Compound  Symmetry  System  Method  Remark  Result  lab value
(10-10) dhcp Al surface  P63/mmc  7.4 Å film  PBE+D3(BJ)  doubtful  DOS near E_F (about ±0.2 eV) 0.483 states/eV per atom  -
CoIrGa6  Pmn21  -  SCAN  -  DOS near E_F (about ±0.4 eV) 0.301 states/eV per atom; E_mix (ref. IrGa3 and CoGa3, both P42/mnm) -8.175 meV atom⁻¹  -
BiAsO4  I41/a  (001) surface, 5.8 Å film  PBE+D3  -  valence band maximum below the vacuum level 6.83 eV  -
Mo  Im-3m  (001) surface, 9.5 Å film  PW91  doubtful: it includes the strain energy of another functional's geometry  surface energy per unit area 3.13 J/m²  Mo (bcc, Im-3m): mean surface energy = 2.2 J/m²
(11-20) CoPd surface  R-3m  5.4 Å film  PBE  -  net magnetization 1.13 Bohr magnetons per atom  -
NbS2  -  neutral V_Nb center in a sheet, 36-atom cell  PBE  -  out-of-plane distance between the outermost atoms 3.322 Å; average displacement of first-nearest-neighbor atoms away from the defect site 0.192 Å; largest displacement magnitude among host-lattice atoms 0.195 Å  -
MnS  R-3m  neutral V_Mn center, 28-atom cell  PBE  doubtful: the moment doesn't fit the electron count, so bands are partly filled on this k-mesh  cell spin magnetic moment 3.847 Bohr magnetons; largest on-site spin moment 4.020 Bohr magnetons  -
Pd6NiPtGe4Si4  Cm  -  PBE  -  DOS near E_F (about ±0.4 eV) 0.274 states/eV per atom  -
(100) Ni2MnGa surface  I4/mmm  5.6 Å film  vdW-DF-C09  -  net magnetization 1.05 Bohr magnetons per atom  -
vacancy-ordered double perovskite Rb2SnCl6  Fm-3m  (111) surface, 5.8 Å film  PBE0@PBE  -  electron affinity 3.25 eV  -
Sn3Si4Ge7  Cm  -  MACE-MPA-0 (machine-learned potential)  -  formation energy 0.06 eV per atom  -
In3GaTe4  Pm  sheet, 1 layer  r2SCAN+D3(BJ)  doubtful  electron affinity 3.95 eV  -
ordered Rb1.5K0.5HgO2  Amm2  -  MACE-MPA-0 (machine-learned potential)  -  bulk modulus K 29 GPa  -
Sb2SeTe2  Pm  two-dimensional (2D) nanosheet, 1 layer  HSE06@PBE  doubtful  electron affinity 4.20 eV  -
GeSi2N4  P21/m  (010) surface, 4.5 Å film  PBE  -  surface energy per unit area 2.48 J/m²  -
(100) Ni2AlBi surface  Pmn21  7.9 Å film  RPBE  -  DOS near E_F (about ±0.2 eV) 0.540 states/eV per atom  -
(010) PbSi3CGe3 surface  Cm  3.8 Å film  PBEsol  -  workfunction 4.88 eV  -
wurtzite AlN  -  S_N center, 1 in 18  rSCAN  doubtful: it includes the strain energy of another functional's geometry  substitutional energy 5.16 eV  -
RuSe2  Pa-3  (001) surface, 8.9 Å film  PBE  -  electron affinity 4.25 eV  -
(010) PdNi3Si4 surface  P21/m  5.1 Å film  PBE  -  workfunction 4.55 eV  -
(10-10) wurtzite ZnS surface  -  16.7 Å film  LAK  -  valence band maximum below the vacuum level 6.41 eV  ZnS (phase not stated): ionisation energy = 7.6 eV
SbAsP2  P1  two-dimensional (2D) nanosheet, 1 layer  PBE+D3  -  computed E_g^dir 0.651 eV  -
Sn4As3  R-3m  -  PBEsol  -  unit-cell parameter a 4.084 Å; unit-cell parameter c 35.83 Å  a = 4.087, c = 36.045 Å (X-ray diffraction)
TaMoS2Se2  P-6m2  P_S center, 1 in 8  r2SCAN+D3(BJ)  -  DOS near E_F (about ±0.4 eV) 0.367 states/eV per atom  -